* Sr3Al2Sn4 (C2/m), (010) surface, 4.5 Å film: HSE (remark: doubtful: this k-mesh is coarse for a metal) ionization potential 3.64 eV
* orthorhombic Fr<sub>2</sub>Pd<sub>3</sub>Te<sub>4</sub> (Fmmm), Ba<sub>Fr</sub>, 1/8 substitution: HSE calculated widest gap near the Fermi level 1.046 eV, calculated gap between filled and empty levels 0.000 eV
* orthorhombic Al<sub>2</sub>CuPd<sub>6</sub> (Fmmm): HSE (remark: doubtful: it includes the strain energy of another functional's geometry) formation energy -0.76 eV/atom
* BeTe<sub>2</sub>Zn, (010) film, ~8 Å slab cut parallel to the {11-20} planes of the hexagonal parent structure: HSE calculated smallest direct gap 3.225 eV
* HoAu2 (I4/mmm): HSE largest spin moment on one atom 4.038 μB [measured: ordered moment = 6.4 μB (for Ho, neutron powder diffraction)]
* Li2NiCuO4 (P2/m), Pt substituting for Ni, 1 in 4: BLYP (remark: doubtful: it includes the strain energy of another functional's geometry) substitution energy 0.68 eV
* rhombohedral Ni<sub>4</sub>Ti<sub>3</sub> (R-3), Pt<sub>Ni</sub> (8-fold site), 1/16 substitution: LDA (remark: doubtful: it includes the strain energy of another functional's geometry) substitution energy -0.60 eV
* orthorhombic BaMgO<sub>5</sub>Y<sub>2</sub> (100) (Immm), 7.5 Å thick film: mBEEF electron affinity 1.56 eV
* Fe<sub>2</sub>Ir<sub>5</sub>Ni<sub>2</sub>, (001) film, ~11 Å thick, indexed on the ordered crystal's axes: GGA-PBEsol (remark: not the ground state) magnetic moment 0.63 μB/atom
* hexagonal GaO<sub>3</sub>V (10-10) (P6<sub>3</sub>/mmc), 8.2 Å thick film: r²SCAN (remark: doubtful) surface energy 1.28 J/m2
* tetragonal Ga<sub>2</sub>Mn (P4/mmm), Mo<sub>Mn</sub>, x_Mo = 25%: r²SCAN lattice constant a 4.375 Å, lattice constant c 2.742 Å, mean distance from the doped site to its 10 nearest neighbours 2.632 Å, change in volume per atom 7.340 %
* Y2ZrZn3 (P-3m1), (10-10) surface, 16.8 Å film: r²SCAN work function 3.11 eV
* rhombohedral Be<sub>3</sub>Te<sub>7</sub>Zn<sub>4</sub> (R3m), V<sub>Be</sub><sup>0</sup> (site 2 of 3), 42-atom supercell: r²SCAN (remark: doubtful: the moment doesn't fit the electron count, so bands are partly filled on this k-mesh) net spin moment of the cell 0.875 μB, largest spin moment on one atom 0.119 μB
* Rb4I7Cl (Amm2): MACE-MPA-0 (machine-learned potential) highest zone-centre vibration of the computed cell 281.3 cm⁻¹
* monoclinic Rh<sub>4</sub>Sr<sub>3</sub>Zn<sub>2</sub> (110) (C2/m), 8.0 Å thick film: MS-PBEl calculated band gap 0.00 eV
* rhombohedral Al<sub>7</sub>Pd<sub>2</sub>Y<sub>3</sub> (R-3m): rMGGAC density of states within about 0.4 eV of the Fermi level 0.420 states/eV per atom
* monoclinic PtSr<sub>2</sub>Zn (P2<sub>1</sub>/m): N12 density of states within about 0.2 eV of the Fermi level 0.542 states/eV per atom
* trigonal ordered CdSe<sub>0.625</sub>Te<sub>0.375</sub> (P3m1), V<sub>Te</sub><sup>0</sup> (site 1 of 3), 48-atom supercell: LDA calculated gap between filled and empty levels 0.072 eV
* MgCdO2 (Pmmn): GGA-PBEsol (remark: without LO-TO splitting) highest zone-center phonon 497 cm-1
* monoclinic LaNb<sub>2</sub>O<sub>6</sub> (110) (C2/m), 7.3 Å thick film: SevenNet-l3i5 (machine-learned potential) surface energy 0.58 J/m2
* MgCu2In (P63/mmc), Ag substituting for Cu, 1 in 12: SG4 density of states within about 0.4 eV of the Fermi level 0.286 states/eV per atom
* tetragonal Au<sub>2</sub>Mg<sub>3</sub>Pt (101) (P4/mmm), 12.1 Å thick film: HSE work function 3.72 eV
* monoclinic ordered Cd<sub>0.2</sub>Zn<sub>0.8</sub>S<sub>0.4</sub>Te<sub>0.6</sub> (010) (Cm), 4.2 Å thick film: r²SCAN ionization potential 5.87 eV
* monoclinic ordered KAl<sub>0.5</sub>Ga<sub>0.5</sub>Se<sub>2</sub> (C2): PET-OMat-S+D3(BJ) (machine-learned potential) volume 28.7 Å³/atom
* Al8P3As4Sb (Pm), neutral Sb vacancy, 64-atom cell, from the pure elements: TM (remark: doubtful: it includes the strain energy of another functional's geometry) formation energy 2.53 eV
* trigonal Bi<sub>2</sub>Sb<sub>4</sub>Se<sub>3</sub>Te<sub>6</sub> (P3m1), Pb<sub>Bi</sub> (next to 6 Te), 1/6 substitution: LDA (remark: doubtful: it includes the strain energy of another functional's geometry) substitution energy 0.15 eV
* orthorhombic AuGa (100) (Pnma), 9.1 Å thick film: r²SCAN mean distance to the nearest neighbour 2.577 Å, distance between the film's outermost nuclei 7.961 Å, shortest distance between two atoms 2.551 Å
* orthorhombic ordered Sc<sub>7</sub>Hf<sub>0.5</sub>Ti<sub>0.5</sub> (Amm2), V<sub>Sc</sub><sup>0</sup> (site 1 of 7), 32-atom cell, chemical potentials of the pure elements: BEEF-vdW formation energy 1.80 eV
* tetragonal Ca<sub>4</sub>InZn<sub>3</sub> (100) (I4/mmm), 5.2 Å thick film: GGA-PBEsol surface energy 0.71 J/m2
* rhombohedral Ag<sub>2</sub>BaPd (R-3m): r²SCAN density of states within about 0.2 eV of the Fermi level 0.404 states/eV per atom, mean Fermi velocity 6.349 10⁵ m/s
* monoclinic ordered In<sub>0.25</sub>Ga<sub>0.125</sub>Al<sub>0.625</sub>N (Cm): HSE calculated widest gap near the Fermi level 3.123 eV, calculated gap between filled and empty levels 3.123 eV
* trigonal ordered Cs<sub>0.5</sub>K<sub>0.5</sub>NaTe (10-10) (P-3m1), 4.6 Å thick film: GGA-PBEsol ionization potential 3.15 eV